First-principles data

With r2SCAN, we obtain for monoclinic Al5GaNP2As3 (space group Cm) a mean shortest distance from Ga to any other atom of 2.216 angstrom and a mean shortest distance from Al to any other atom of 2.165 angstrom. With PBEsol, we obtain for orthorhombic Ti3CN2(010) surface (space group Cmmm) (19.1 Å thick) a surface energy of 1.7 J/m2. Calculations on monoclinic SrPbZrNbO6 (space group P2/m) with PBEsol yield a theoretical E_gap of 0.0 eV. Calculations on 2H-aluminum phosphide(10-10) surface (16.7 Å thick) with PBE yield a theoretical E_gap of 1.8 eV. Experimentally, bulk AlP (F-43m) has a band gap of 2.45 eV (300 K, indirect absorption edge). With PW91, we obtain for a neutral Ga vacancy (6-fold site) in InGa2AlO6 (space group Cm) (30-atom cell, from the pure elements) (remark: doubtful: it includes the strain energy of another functional's geometry) a defect formation energy of 8.3 eV. With r2SCAN, we obtain for In substituting for Si (site 5 of 5) in Ge7Si5 (space group Cm) (10% In) a lattice parameter a of 14.79 angstrom, a cell parameter along the b axis of 3.920 angstrom, a unit-cell parameter c of 9.509 angstrom, an average distance from the impurity site to the 4 nearest atoms of 2.569 angstrom and a ΔV_atom/V_atom of 2.338 %. With PBEsol, we obtain for triclinic Cd2ZnSe2Te (space group P1) a lattice parameter a of 4.290 angstrom, a cell parameter along the b axis of 8.192 angstrom, a unit-cell parameter c of 10.27 angstrom, a ρ of 5.696 g/cm3, an average nearest-neighbour interatomic distance of 2.573 angstrom and a mean separation ⟨d⟩ between selenium and its 4 closest neighbors of 2.582 angstrom. Calculations on a neutral indium vacancy (V_In) (12-fold site) in tetragonal intermetallic AuIn4 (space group I4/mmm) (25 atoms per supercell) with r2SCAN yield an average displacement of first-nearest-neighbor atoms away from the defect site of -0.095 angstrom and a largest displacement of a host atom of 0.212 angstrom. Calculations on orthorhombic ordered W0.5Mo0.5(010) surface (space group Cmmm) (6.8 Å thick) with PBE yield a vacuum work function of 4.7 eV. Calculations on monoclinic Bi3SbSe2Te4 (space group Cm) with GLLB-SC yield a theoretical Eg (direct) of 0.668 eV. Calculations on a sheet of WMoS4 (space group Cm) (1 layer) with MACE-MPA-0 (machine-learned potential) (remark: doubtful: it includes the strain energy of another functional's geometry) yield a formation energy per atom of -0.9 eV/atom. With PBEsol, we obtain for neutral lithium in an interstitial position (Li_i) in M'-type yttrium tantalate (24-atom supercell, elemental reference states) a defect formation energy of 1.0 eV. Calculations on Mn substituting for Ni in NiTi2 (space group Fm-3m) (1 in 8) with SCAN yield a DOS near EF (about ±0.4 eV) of 1.366 states/eV per atom. Calculations on monoclinic GeSi2N4 (space group Cc) with HSE06 yield a theoretical largest gap near EF of 5.015 eV and a theoretical occupied-unoccupied gap of 5.015 eV. With HSE06@PBE, we obtain for tetragonal SrCdSbF(100) surface (space group P4/nmm) (4.4 Å thick) an IP of 3.9 eV. Calculations on monoclinic ordered Hf0.5Zr0.5Cl4 (space group P2) with optB88-vdW (remark: doubtful) yield a hole effective mass (harmonic mean over directions) of 1.766 mₑ.